DFT results

| compound | symmetry | system | functional | remark | mean atomic volume [Å³/atom] | expt. |
|---|---|---|---|---|---|---|
| FeRuP2 | Imm2 | - | hybrid DFT (HSE06) | doubtful: it relaxed to a cell whose proportions differ from the given one's by over 8% | 12.4 | - |
| MoWCo8Pt2 | P-4m2 | 1 + 1 superlattice | DFT (r2SCAN) | doubtful | 12.2 | - |
| Ga4TeSeS2 | P3m1 | 2 + 2 superlattice | rev-vdW-DF2 | - | 24.8 | - |
| Mg2Cd2CoCu3 | P4mm | 1 + 1 superlattice | PET-OMat-S (machine-learned potential) | - | 15.5 | - |
| LaFePdSb2 | P4/nmm | - | MACE-MPA-0 (machine-learned potential) | - | 21.7 | - |
| CsLaCdS3 | Cmcm | - | DFT (r2SCAN) | - | 31.5 | - |
| MgLuAu2Zn2 | P-3m1 | - | SevenNet-l3i5 (machine-learned potential) | - | 19.1 | - |
| Ga2S2Te | I41md | - | r²SCAN+rVV10 | - | 25.3 | - |
| silver indium diselenide (AgInSe2) | R-3m | - | hybrid DFT (HSE06) | - | 22.7 | AgInSe2 (I-42d): volume 27.00 Å³/atom (diffraction) |
| Rb2SrCaAsP | Pm | 2 + 2 superlattice | DFT-PBEsol | - | 35.2 | - |
| La2Ni2SnSiN2 | P21/m | 2 + 2 superlattice | DFT-PBEsol | - | 16.3 | - |
| CsKNbVN4 | F-43m | 1 + 1 superlattice | DFT (r2SCAN) | - | 19.6 | - |
| Lu6InPbC2 | P4/mmm | 1 + 1 superlattice | DFT-PBEsol | - | 21.0 | - |
| NbSeS | C2/m | - | r²SCAN+D3(BJ) | - | 20.6 | - |
| Ta2Al3 | C2/m | - | PET-OMat-S (machine-learned potential) | - | 16.6 | - |
| Ca2PdIrIn | Pmmm | 1 + 1 superlattice | DFT (r2SCAN) | - | 22.6 | - |
| fluorite-type stannic oxide | Fm-3m | - | rev-vdW-DF2 | - | 11.7 | SnO2 (P42/mnm): volume 11.97 Å³/atom (diffraction) |
| In3AsSb2 | F222 | - | DFT (r2SCAN) | - | 26.0 | - |
| Gd2SbO2 | I4/mmm | - | MACE-MPA-0 (machine-learned potential) | - | 20.4 | - |
| SrLiIn2Sn | I4mm | - | DFT-PBEsol | - | 25.8 | - |
| Cd3MgSe2S2 | R3m | 2 + 2 superlattice | hybrid DFT (HSE06) | - | 26.5 | - |
| YLu | P-3m1 | 2 + 2 superlattice | r²SCAN+SOC | - | 31.1 | - |
| Mn6CoNi | P-6m2 | 2 + 2 superlattice | MACE-MPA-0 (machine-learned potential) | - | 10.9 | - |
| Cs2Cd2PSb | P4mm | - | DFT (r2SCAN) | - | 33.4 | - |